Computed values

| Formula | Symmetry | Case | observed | Functional | Remark | Result |
|---|---|---|---|---|---|---|
| rhombohedral BiI3 | R-3 | sheet, 2 layers | - | HSE06 | - | electron affinity 3.79 eV |
| Pt2TiAl6 | C2/m | Cd substituting for Al (4-fold site), 1 in 24 | - | PBE | - | substitution energy 1.36 eV |
| zinc-blende Si$_{0.5}$Ge$_{0.5}$ | - | (110) surface, H-terminated 7.9 Å slab | - | PW91 | - | ionization potential 4.56 eV |
| rhombohedral GeSiCSn | #160 | (11-20) surface, film thickness 7.4 Å | - | PBEsol | - | mean distance to the nearest neighbour 2.052 Å; distance between the film's outermost nuclei 6.771 Å; shortest distance between two atoms 1.792 Å |
| tetragonal InYN$_{2}$ | #141 | - | - | PBEsol | - | lattice constant a 4.821 Å; lattice constant c 9.250 Å; density 7.159 g/cm³; mean distance to the nearest neighbour 2.298 Å; shortest distance between two atoms 2.283 Å |
| monoclinic SnPb$_{2}$S$_{3}$ | #11 | - | - | PBE | - | volume 26.5 Å³/atom |
| Pb4C3Ge | P3m1 | (11-20) surface, 5.9 Å film | - | PBE | - | calculated band gap 0.00 eV |
| Zn2SSe | P3m1 | neutral Se vacancy (site 2 of 3), 36-atom cell | - | HSE06@PBE | - | calculated widest gap near the Fermi level 2.447 eV; calculated gap between filled and empty levels 2.447 eV |
| L12 NiFe$_{3}$ | #221 | (111) surface, film thickness 4.0 Å | - | PET-OMat-S (machine-learned potential) | - | surface energy 2.20 J/m2 |
| hexagonal GaS | - | sheet, 2-layer | bulk GaS (P63/mmc): smallest direct gap = 2.92 eV (modulated reflectance at room temperature) | HSE06 | - | calculated smallest direct gap 3.175 eV |
| trigonal Mo$_{3}$WS$_{4}$Te$_{4}$ | #156 | Br dopant on a Te site (site 1 of 4), on 1 of 12 sublattice sites | - | rev-vdW-DF2 | - | lattice constant a 3.336 Å; mean distance from the doped site to its 3 nearest neighbours 2.626 Å; change in volume per atom -0.817 % |
| hexagonal WSeTe | #186 | sheet, 3-layer | - | rVV10 | doubtful | ionization potential 3.61 eV |